Simulation summary

Experimentally, Gd3Ga5O12 (Ia-3d) has a = 12.373 Å (garnet, powder X-ray diffraction). When Gd3Ga5O12 garnet is calculated with HSEsol, the unit-cell edge length a is 12.275 Å.
Experimentally, PrRu4P12 (Im-3) has a = 8.042 Å (filled skutterudite). We ran r2SCANh on skutterudite PrRu4P12 and found that its unit-cell edge length a is 8.052 Å.
In the lab, SnSe2 (P-3m1) shows a = 3.799 Å (CdI2 type (C6)). We ran optB86b-vdW on 1T-tin diselenide and found that its unit-cell edge length a is 3.857 Å and its lattice parameter c is 6.106 Å.
Measurements on LaB4 (P4/mbm) find a = 7.324, c = 4.181 Å. We ran r²SCAN on LaB4 [P4/mbm] and found that its unit-cell edge length a is 7.321 Å and its lattice parameter c is 4.187 Å.
Experimentally, I (Cmce) has a = 4.79 Å (oC8, on the paper's own axes). We ran LAK on orthorhombic iodine and found that its unit-cell edge length a is 7.601 Å, its b-axis length is 4.887 Å and its lattice parameter c is 9.941 Å.
In the lab, Cu2ZnSnSe4 (I-42m) shows a = 5.681, c = 11.34 Å (stannite, 300 K). When CZTSe (Cu2ZnSnSe4) [No. 121] is calculated with BEEF-vdW, the unit-cell edge length a is 5.812 Å and the lattice parameter c is 11.658 Å.
In experiments on ScNi (Pm-3m), a = 3.171 Å (CsCl type). When ScNi [Pm-3m] is calculated with vdW-DF2, the unit-cell edge length a is 3.221 Å.
In the lab, La4InSbS9 (P41212) shows a = 10.273, c = 28.312 Å (293 K, diffraction). When La4InSbS9 [P41212] is calculated with PBE+D3, the unit-cell edge length a is 10.191 Å and the lattice parameter c is 28.165 Å.